Computed values

Q: What does MACE-MPA-0 (machine-learned potential) give for Mg3SnO (space group Pm-3m)?
A: The formation energy is -1.13 eV per atom.

Task: estimate the PBEsol result for MgNb2O6 (space group Pbcn).
Answer: formation energy -2.85 eV per atom
In experiments on it, the formation enthalpy is -2576 kJ/mol, or -2.966 eV/atom (powder, DSC heat of reaction of MgO with Nb2O5).

Task: estimate the PET-OMAD-S (machine-learned potential) result for VTiSi2 (space group Cmmm).
Answer: formation energy -0.48 eV per atom

Q: What does WC give for Hf3SiNb2N6 (space group P-3m1)?
A: The formation energy is -1.51 eV per atom.

Q: What does PBE give for LaNiSn (space group Pnma)?
A: The formation energy is -0.63 eV per atom.

Q: What does r2SCAN give for NaCl-type SnP?
A: The formation energy is 0.00 eV per atom.

Task: estimate the PBE result for KMgAs (space group P63mc) (remark: doubtful: it includes the strain energy of another functional's geometry).
Answer: formation energy -0.50 eV per atom

Task: estimate the PBE+D3(BJ) result for SnZrSe4 (space group P-3m1).
Answer: formation energy -0.85 eV per atom

Task: estimate the LDA result for GaAlNP (space group P3m1).
Answer: formation energy -0.66 eV per atom

Q: What does r2SCAN give for Mg3In2O5F2 (space group I4/mmm)?
A: The formation energy is -2.15 eV per atom.

Task: estimate the MACE-MPA-0 (machine-learned potential) result for CuGaSe2 (space group P63/mmc).
Answer: formation energy -0.22 eV per atom
Measurements on CuGaSe2 (I-42d) find a formation enthalpy of -316.6 kJ/mol.

Q: What does LDA give for ordered MgS0.6Se0.4 (space group I-4m2) (remark: doubtful: it includes the strain energy of another functional's geometry)?
A: The formation energy is -1.33 eV per atom.

Task: estimate the LDA result for PbP (space group C2/m) (remark: doubtful: it includes the strain energy of another functional's geometry).
Answer: formation energy 0.15 eV per atom

Task: estimate the r2SCAN result for SrBaTi2O6 (space group Fm-3m) (remark: doubtful: it includes the strain energy of another functional's geometry).
Answer: formation energy -3.45 eV per atom

Task: estimate the PBEsol result for Nb2O5 (space group Pmmn).
Answer: formation energy -2.76 eV per atom
In experiments on Nb2O5 (phase not stated), the formation enthalpy is -1905 kJ/mol (298 K).

Q: What does r2SCAN+D3(BJ) give for RbPb2I5 (space group I4/mcm) (remark: doubtful: it includes the strain energy of another functional's geometry)?
A: The formation energy is -1.23 eV per atom.

Task: estimate the LDA result for ordered SnS0.5SeTe0.5 (space group P3m1) (remark: doubtful: it includes the strain energy of another functional's geometry).
Answer: formation energy -0.10 eV per atom

Task: estimate the PBEsol result for PbSiN2 (space group P-6m2) (remark: doubtful: it includes the strain energy of another functional's geometry).
Answer: formation energy 0.99 eV per atom

Task: estimate the PBEsol result for Cs4As3Cl3 (space group Cm).
Answer: formation energy -1.07 eV per atom

Q: What does PBEsol give for a two-dimensional structure of KI?
A: The formation energy is -1.57 eV per atom.

Q: What does PBEsol give for Li2MgSn (space group Fm-3m)?
A: The formation energy is -0.39 eV per atom.

Task: estimate the BLYP result for AgAlC2O6 (space group R-3).
Answer: formation energy -1.66 eV per atom

Task: estimate the PET-OMat-S (machine-learned potential) result for ScNbGe2 (space group Amm2).
Answer: formation energy -0.41 eV per atom

Task: estimate the PBEsol result for antiperovskite Sc3SnC.
Answer: formation energy -0.87 eV per atom